Calculated properties

Q: What does HSE12 give for GaBNAs (Pmc21)?
A: The V/N is 12.6 Å³/atom.

Q: What does WC give for PdIn (Pm-3m) (ε_biax = -1% in the (111) plane)?
A: The V/N is 17.0 Å³/atom.

Task: estimate the r²SCAN result for Mg2CuAlSe4 (I-42m).
Answer: V/N 23.9 Å³/atom

Q: What does r²SCAN give for alpha-beryllia (ε_biax = -0.75% in the (11-20) plane)?
A: The V/N is 6.8 Å³/atom.
In experiments on unstrained BeO (P63mc), the volume is 6.90 Å³/atom (diffraction).